Simulation summary

Formula, Symmetry, System, experiment, Method, Remark, Calculated band gap [eV]
TiW2, P-3m1, "(0001) surface, 13.7 Å film", -, GGA-PBEsol, -, 0.00
2H-Si, -, -, "band gap 1.2 eV (4-layer polytype, optical transmission)", LAK, -, 1.04
ordered Ga0.2Al0.8Sb, Imm2, -, "Ga0.2Al0.8Sb (alloy, F-43m): band gap 1.49 eV (300 K, cast ingot, p-type 8.6e17 to 2.8e18 cm-3, optical)", r²SCAN, -, 1.26
BiGe2SbTe5, Cm, -, -, HSEsol, -, 0.21
IrPtSi2, P21/m, "(010) surface, 7.2 Å film", -, PW91, -, 0.00
ordered InSb0.5As0.5, I-42d, -, "InSb0.5As0.5 (alloy, zinc blende, F-43m): band gap 0.11 eV (film, 5 K, magneto-infrared transmission)", RPBE+D3, -, 0.00
AlNbRu2, P4/mmm, "(110) facet, 4.4 Å thick film", -, AM05, -, 0.00
CaCdI4, P2/m, "2D slab, thickness of 4 layers", -, HSEsol, -, 3.24
Ni3Fe, Pmmn, "(100) surface, 6.0 Å film", -, PW91, -, 0.00
hexagonal FeTe, P63/mmc, -, -, HSE, -, 0.00
AlGa2In3S3Se3, Cm, -, -, PBE+D3(BJ), -, 0.81
In3SSe2, Cm, "2D slab, thickness of 2 layers", -, HSE06@PBE, -, 1.82
AlGa2In3P6, C2, "(100) facet, 6.0 Å thick film", -, HSE06@PBE, -, 1.27
Ge2S3Se3Sn, P31m, "2D slab, thickness of 3 layers", -, PBE+D3(BJ), doubtful: the gap is so narrow that the bands may be crossed or inverted, 0.08
HfO4Sn, P21/c, "(001) facet, 8.1 Å thick film", -, GGA-PBEsol, -, 2.15
CdHg2Se6Zn3, Cm, "(010) facet, 12.7 Å thick film", -, HSE06@PBE, -, 1.63
CsCl-type ClK, -, "(110) facet, 13.6 Å thick film", bulk ClK (phase not stated): band gap 8.7 eV (crystal band edge), GGA-PBE, -, 4.23
ordered Al0.75Ga0.25Te0.25Se0.75, Cm, -, -, DFT-LDA, -, 0.91
MgTiB4, P6/mmm, "(11-20) surface, 9.0 Å film", -, GGA-PBEsol, -, 0.00
Co2FeTi, Fm-3m, -, -, GGA-PBE, -, 0.00
CaF4Zn, Cmmm, -, -, vdW-DF-cx, -, 5.29
MgAs2O6, C2/m, -, -, GGA-PBEsol, doubtful, 2.25
Pt3W, I4/mmm, "(100) facet, 9.8 Å thick film", -, GGA-PBE, -, 0.00
Mg2GeSiN4, Pc, -, -, PBEsol+D3, -, 3.16